First-principles data

formula & space group & system & method & result & measured \\
\hline
CrNiO2 & P3m1 & - & PBE & average volume per atom 9.8 Å³/atom & - \\
B3PAs2 & Imm2 & (100) in-plane biaxial strain of +2.4%, no out-of-plane cell relaxation & PBEsol & calculated band-gap energy 0.87 eV & - \\
AgAl & Cmmm & at 10 GPa & PBEsol & average volume per atom 15.2 Å³/atom & AgAl (R-3m) at ambient pressure: volume 17.18 Å³/atom (diffraction) \\
ordered Ba0.5Sr0.5Hf0.5Zr0.5O3 & P4/nmm & sheared by +3% between the [001] and [110] axes & PBEsol & calculated band-gap energy 3.24 eV & - \\